First-principles data

strontium hafnate (SrHfO3) (space group P4mm, No. 99), under 10 GPa pressure | DFT-PBEsol | mass density 7.881 g/cm³ | average nearest-neighbor distance 2.189 angstrom | minimum Hf–neighbor distance d_min 2.022 angstrom [measured: SrHfO3 (orthorhombic perovskite, Pnma) at ambient pressure: density 7.6 g/cm³]
anatase hafnium oxide (space group I41/amd, No. 141) | DFT-PBE | mass density 8.108 g/cm³ | average nearest-neighbor distance 2.078 angstrom | lattice parameter along the a axis 4.030 angstrom | c 10.62 angstrom | minimum Hf–neighbor distance d_min 2.078 angstrom [measured: HfO2 (phase not stated): density 10.01 g/cm³]
Ni2AgTe4 (space group Fd-3m, No. 227) | DFT-PBEsol | mass density 7.453 g/cm³ | average nearest-neighbor distance 2.587 angstrom | lattice parameter along the a axis 10.95 angstrom | ⟨d_NN⟩ (Ni site, 6-fold coordination) 2.572 angstrom
Cu2P2Se7 (space group C2/m, No. 12) | DFT-PBEsol | mass density 4.906 g/cm³ | average nearest-neighbor distance 2.291 angstrom | lattice parameter along the a axis 9.997 angstrom | b 9.135 angstrom | c 6.374 angstrom | conventional unit-cell parameter β 120.4 deg
ZrHfN2 (space group P4/mmm, No. 123) | DFT-PBEsol | mass density 10.69 g/cm³ | average nearest-neighbor distance 2.260 angstrom | lattice parameter along the a axis 3.197 angstrom | c 4.526 angstrom | ⟨d_NN⟩ (Hf site, 6-fold coordination) 2.261 angstrom
Pb2SnTiO6 (space group Pmm2, No. 25) | DFT-PBEsol | mass density 8.550 g/cm³ | average nearest-neighbor distance 2.045 angstrom | lattice parameter along the a axis 3.995 angstrom | b 7.928 angstrom | c 4.151 angstrom | ⟨d_NN⟩ (Sn site, 6-fold coordination) 2.053 angstrom
Ca3TaO4 (space group Pm-3m, No. 221) | DFT-PBEsol | mass density 6.179 g/cm³ | average nearest-neighbor distance 2.306 angstrom | lattice parameter along the a axis 4.612 angstrom | ⟨d_NN⟩ (Ta site, 6-fold coordination) 2.306 angstrom
HfScW2Mo2 (space group Imm2, No. 44) | DFT (r2SCAN) | mass density 11.95 g/cm³ | average nearest-neighbor distance 2.823 angstrom | lattice parameter along the a axis 5.330 angstrom | b 5.388 angstrom | c 7.581 angstrom | ⟨d_NN⟩ (Sc site, 16-fold coordination) 3.177 angstrom
InAlN2 (space group P3m1) | DFT-PBEsol | mass density 5.459 g/cm³ | average nearest-neighbor distance 1.978 angstrom | lattice parameter along the a axis 3.318 angstrom | c 16.25 angstrom | ⟨d_NN⟩ (In site, 4-fold coordination) 2.110 angstrom
cubic cesium tin bromide (space group Pm-3m, No. 221), +1% uniaxial strain parallel to [110] | DFT-PBE | mass density 3.941 g/cm³ | average nearest-neighbor distance 3.196 angstrom | shortest bond length from Cs to its first coordination sphere 4.152 angstrom | longest Cs bond length in the first coordination shell 4.221 angstrom | ⟨ε_⊥⟩ -0.356 %
wurtzite InSb (space group P63mc) | DFT-PBE | mass density 5.381 g/cm³ | average nearest-neighbor distance 2.870 angstrom | lattice parameter along the a axis 4.679 angstrom | c 7.700 angstrom | ⟨d_NN⟩ (Sb site, 4-fold coordination) 2.873 angstrom [measured: InSb (P63mc): a = 4.571, c = 7.522 Å (nanostructure, X-ray diffraction); InSb (cubic, F-43m): density 5.775 g/cm³ (300 K)]
PbTiN2 (space group R-3m) | DFT-PBE | mass density 8.867 g/cm³ | average nearest-neighbor distance 2.267 angstrom | lattice parameter along the a axis 3.196 angstrom | c 17.98 angstrom | ⟨d_NN⟩ (Pb site, 6-fold coordination) 2.668 angstrom
NiSi2 (space group Fm-3m), -0.75% uniaxial strain along [110] | DFT-PBE | mass density 4.740 g/cm³ | average nearest-neighbor distance 2.353 angstrom | shortest bond length from Si to its first coordination sphere 2.353 angstrom | longest Si bond length in the first coordination shell 2.358 angstrom | ⟨ε_⊥⟩ 0.272 % [measured: unstrained NiSi2 (cubic, Fm-3m): density 4.8 g/cm³ (calculated from X-ray lattice constants)]
PtAu (space group R-3m, No. 166) | DFT-PBE | mass density 19.53 g/cm³ | average nearest-neighbor distance 2.848 angstrom | lattice parameter along the a axis 2.848 angstrom | c 14.24 angstrom | minimum Au–neighbor distance d_min 2.848 angstrom
rock-salt SnSe (space group Fm-3m) | DFT-PBE | mass density 5.925 g/cm³ | average nearest-neighbor distance 3.026 angstrom | lattice parameter along the a axis 6.052 angstrom | ⟨d_NN⟩ (Sn site, 6-fold coordination) 3.026 angstrom [measured: a = 6.02 Å (halite, 298 K); SnSe (Pnma): density 6.179 g/cm³ (273 K)]
diamond cubic tin | DFT (r2SCAN) | mass density 5.570 g/cm³ | average nearest-neighbor distance 2.843 angstrom | lattice parameter along the a axis 6.566 angstrom | ⟨d_NN⟩ (Sn site, 4-fold coordination) 2.843 angstrom [measured: density 5.8 g/cm³ (gray tin, diamond type), a = 6.489 Å (gray, 298 K)]